First-principles data

[CHGNet 0.3.0 (machine-learned potential)] β-strontium disilicide, ε_[001] = +2.4%, uniaxial: mean atomic volume = 23.3 Å^3/atom [lab value: unstrained SrSi2 (I41/amd): volume 22.63 Å³/atom (diffraction)]